{"compound": "tetragonal PbTiO3", "space_group": "P4mm, tetragonal", "system": "pressure: 15 GPa", "method": "PBEsol", "calculated lowest direct band-gap energy E_dir [eV]": 1.539}
{"compound": "ordered In0.25Sc0.25Al0.5N", "space_group": "R-3m, rhombohedral", "method": "PBEsol", "formation enthalpy [eV/atom]": -1.1}
{"compound": "Sr3NSb", "space_group": "Pm-3m, cubic", "system": "with the lattice vectors of Ca3NSb", "method": "PBEsol", "mean NN distance [Å]": 2.600, "average nearest-neighbor distance at the 2-coordinate Sr site [Å]": 2.401}
{"compound": "inverse perovskite Sc3AlC", "method": "PET-OMAD-S (machine-learned potential)", "longitudinal wave speed c_L in a polycrystal [km/s]": 7.981, "transverse elastic wave velocity in the polycrystal [km/s]": 5.027, "Debye temperature Θ_D from the average sound velocity [K]": 630.5}
{"compound": "Li2PtGa", "space_group": "F-43m, cubic", "method": "LAK", "cell volume per atom [A^3/atom]": 14, "expt.": "volume 13.97 Å³/atom (diffraction)"}
{"compound": "Ba2CaN2", "space_group": "I4/mmm, tetragonal", "method": "PET-OMat-S (machine-learned potential)", "softest optical mode frequency at q = 0 (negative if unstable) [1/cm]": -103.7}
{"compound": "cubic K3Sb", "space_group": "Fm-3m", "method": "PBEsol", "remark": "without LO-TO splitting", "top zone-centre optical mode [1/cm]": 116}
{"compound": "NiCu", "space_group": "P4/mmm", "system": "on the lattice of IrCu", "method": "LDA", "c-axis Drude plasma frequency [eV]": 4.807, "mean ρ_0 × λ over crystal directions [10⁻¹⁶ Ω m²]": 6.973, "resistivity–mean free path product in the basal plane [10⁻¹⁶ Ω m²]": 6.236, "ρλ along the c-axis [10⁻¹⁶ Ω m²]": 9.132}
{"compound": "AlBNP", "space_group": "R3m", "system": "+3% shear strain between [1-100] and [0001]", "method": "PBE+D3(BJ)", "mean NN distance [Å]": 1.762, "minimum distance from N to its nearest neighbors [Å]": 1.591, "longest center-to-vertex distance in the N coordination polyhedron [Å]": 1.591}
{"compound": "TiMoC", "space_group": "I-4m2, tetragonal", "method": "PBEsol", "intrinsic resistivity at 300 K [μΩ cm]": 42}
{"compound": "B2AsSb", "space_group": "P-4m2, tetragonal", "system": "+3.6% equibiaxial strain in (001)", "method": "PBEsol", "cell parameter a [Å]": 3.658, "lattice parameter c [Å]": 4.911, "theoretical density [g cm⁻³]": 5.515, "mean NN distance [Å]": 2.178, "minimum distance from B to its nearest neighbors [Å]": 2.152, "longest center-to-vertex distance in the B coordination polyhedron [Å]": 2.257}
{"compound": "TiMo", "space_group": "Pm-3m, cubic", "method": "PET-OMAD-S (machine-learned potential)", "remark": "without LO-TO splitting", "top zone-centre optical mode [1/cm]": 273}